Computed values

AlCu (P-6m2) was studied in PBEsol, where its density of states within about 0.2 eV of the Fermi energy equals 0.245 states/eV per atom and its mean Fermi velocity ⟨v_F⟩ equals 8.220 10⁵ m/s.
Within PBEsol, alpha-Sn (Fd-3m) (+3% uniaxial strain along [111], other dimensions held) is found to have a density of states within about 0.2 eV of the Fermi energy of 0.084 states/eV per atom, a strain energy of 6.079 meV/atom and a uniaxial stress σ (positive in tension) of 2.125 GPa.
Cd2GeZnS4 (Amm2) (at 6 GPa) was studied in LDA (remark: doubtful), where its density of states within about 0.2 eV of the Fermi energy equals 0.121 states/eV per atom.
intermetallic Co2PdNi (Cmmm) was studied in r²SCAN, where its density of states within about 0.2 eV of the Fermi energy equals 0.717 states/eV per atom, its mean Fermi velocity ⟨v_F⟩ equals 4.312 10⁵ m/s, its spin polarisation in the vicinity of the Fermi level equals -64.18 % and its maximum spin magnetic moment on a single atom equals 2.009 μ_B.
Within PBEsol, alpha-Sr2VO4 is found to have a density of states within about 0.2 eV of the Fermi energy of 0.312 states/eV per atom, a spin polarisation in the vicinity of the Fermi level of 82.72 % and a maximum spin magnetic moment on a single atom of 0.593 μ_B.
C54 titanium disilicide (Fddd) (+1% uniaxial strain along [001]) was studied in vdW-DF-C09, where its density of states within about 0.2 eV of the Fermi energy equals 0.376 states/eV per atom.
barium iron tin oxide (Ba2FeSnO6) (P4/mmm) (-2.25% uniaxial strain along [001]) was studied in PBEsol (remark: doubtful), where its density of states within about 0.2 eV of the Fermi energy equals 0.099 states/eV per atom and its spin polarisation in the vicinity of the Fermi level equals 2.71 %.
As measured, CaMnBi2 (P4/nmm) has an ordered moment of 3.73 μB (for Mn, 10 K, neutron powder diffraction). intermetallic CaMnBi2 (P4/nmm) was studied in PBE, where its density of states within about 0.2 eV of the Fermi energy equals 0.320 states/eV per atom and its maximum spin magnetic moment on a single atom equals 3.695 μ_B.
ordered Ni2Ge0.5Si0.5 (P-6m2) (at 6 GPa) was studied in r²SCAN, where its density of states within about 0.2 eV of the Fermi energy equals 0.558 states/eV per atom.
Pb2CaFeO4 (Pmmm) was studied in PBE, where its density of states within about 0.2 eV of the Fermi energy equals 0.258 states/eV per atom, its spin polarisation in the vicinity of the Fermi level equals -52.79 % and its maximum spin magnetic moment on a single atom equals 2.868 μ_B.
Within r²SCAN, BiP (bismuth monophosphide) (P-6m2) is found to have a density of states within about 0.2 eV of the Fermi energy of 0.451 states/eV per atom and a relative total energy (R3m phase taken as zero) of 232.9 meV/atom.
Zr2CN (P4/mmm) (+3% uniaxial strain along [001], other dimensions held) was studied in PBEsol, where its density of states within about 0.2 eV of the Fermi energy equals 0.259 states/eV per atom, its mean Fermi velocity ⟨v_F⟩ equals 7.869 10⁵ m/s, its strain energy equals 16.32 meV/atom and its uniaxial stress σ (positive in tension) equals 13.73 GPa.
LaAgPb5 (P4/mmm) (+1.5% biaxial strain in the (001) plane, other dimensions held) was studied in PBEsol, where its density of states within about 0.2 eV of the Fermi energy equals 0.460 states/eV per atom and its mean in-plane stress (negative in compression) equals 1.472 GPa.
GaAlNP (Pmm2) (-1% biaxial strain in the (001) plane) was studied in r2SCAN+D3(BJ) (remark: doubtful), where its density of states within about 0.2 eV of the Fermi energy equals 0.024 states/eV per atom.
Within LDA, titanium hafnium molybdenum carbide (Ti2HfMoC4) (C2/m) (+2.4% uniaxial strain along [010]) is found to have a density of states within about 0.2 eV of the Fermi energy of 0.331 states/eV per atom, a strain energy of 8.780 meV/atom and a uniaxial stress σ (positive in tension) of 11.30 GPa.
Within r2SCAN+D3(BJ), MgSnAs2 (R3m) (-0.75% uniaxial strain along [11-20]) (remark: doubtful) is found to have a density of states within about 0.2 eV of the Fermi energy of 0.032 states/eV per atom.
Within r2SCAN+rVV10, CoPt2NiAl4 (Pm) is found to have a density of states within about 0.2 eV of the Fermi energy of 0.286 states/eV per atom.
ordered Ta0.5Nb0.5MnRu2 (R-3m) (-1% biaxial strain in the (0001) plane) was studied in PBE, where its density of states within about 0.2 eV of the Fermi energy equals 0.745 states/eV per atom, its spin polarisation in the vicinity of the Fermi level equals 70.51 %, its maximum spin magnetic moment on a single atom equals 3.446 μ_B, its strain energy equals 3.977 meV/atom and its mean in-plane stress (negative in compression) equals -4.356 GPa.
cobalt palladium nickel germanide (CoPd2NiGe4) (Pm) (-1.5% biaxial strain in the (001) plane, other dimensions held) was studied in r2SCAN+rVV10, where its density of states within about 0.2 eV of the Fermi energy equals 0.297 states/eV per atom.
Within PBE, alpha-elemental tantalum (+1% biaxial strain in the (001) plane) is found to have a density of states within about 0.2 eV of the Fermi energy of 1.367 states/eV per atom, a mean Fermi velocity ⟨v_F⟩ of 5.799 10⁵ m/s, a strain energy of 2.496 meV/atom and a mean in-plane stress (negative in compression) of 2.325 GPa.
niobium aluminum nitride (NbAlN) (P4/nmm) was studied in optB88-vdW, where its density of states within about 0.2 eV of the Fermi energy equals 0.381 states/eV per atom.
Within PBEsol, intermetallic MnCoNi6 (P4/mmm) (+1.6% biaxial strain in the (001) plane) is found to have a density of states within about 0.2 eV of the Fermi energy of 1.204 states/eV per atom, a spin polarisation in the vicinity of the Fermi level of -61.95 %, a maximum spin magnetic moment on a single atom of 3.267 μ_B, a strain energy of 4.191 meV/atom and a mean in-plane stress (negative in compression) of 3.917 GPa.
Within PBE, CuGe2SnO5 (P3m1) (+1.5% biaxial strain in the (0001) plane) is found to have a density of states within about 0.2 eV of the Fermi energy of 0.263 states/eV per atom, a spin polarisation in the vicinity of the Fermi level of -33.89 % and a maximum spin magnetic moment on a single atom of 0.126 μ_B.
Within PBEsol, AgInSe2 (I41/amd) is found to have a density of states within about 0.2 eV of the Fermi energy of 0.259 states/eV per atom and a relative total energy (I-42d phase taken as zero) of 53.01 meV/atom.